Calculated properties

compound & space group & system & observed & method & result \\
\hline
vacancy-ordered double perovskite Cs2PtI6 & - & +2.4% biaxial strain parallel to (111) & - & r2SCAN & strain-induced change in total energy 3.064 meV/atom; mean in-plane stress σ∥ (positive = tensile) 0.433 GPa \\
rutile TiO2 & - & - & volume 10.39 Å³/atom (300 K, diffraction) & BLYP & atomic volume 11.0 Å³ per atom \\
VMoN2 & P-3m1 & - & - & PBEsol & cell length a 2.783 Å; unit cell dimension c 5.449 Å; density ρ 7.949 g/cm3; average nearest-neighbor distance 2.084 Å \\
NbTi3O8 & P2/m & - & - & PBEsol & atomic volume 10.7 Å³ per atom \\
Li2NbBiO6 & R-3 & - & - & HSE06@PBE & calculated direct gap Eg,dir 2.753 eV \\
CuGaW2O8 & C2/c & +2% (100) biaxial strain, out-of-plane dimension fixed & - & PBEsol & calculated direct gap Eg,dir 0.846 eV \\
MnRhAsBi & P3m1 & - & - & PET-OMat-S (machine-learned potential) & formation energy -0.09 eV atom⁻¹ \\
In4PN3 & P-43m & - & - & PBE & atomic volume 18.4 Å³ per atom \\